Computed values

PBEsol predicts that L12 Ni3Pd (space group #221) (ferromagnetically ordered) has a magnetic moment of 0.62 μ_B/atom. As measured, Ni0.75Pd0.25 (alloy, Fm-3m) has a saturation moment per atom of 0.59 μB.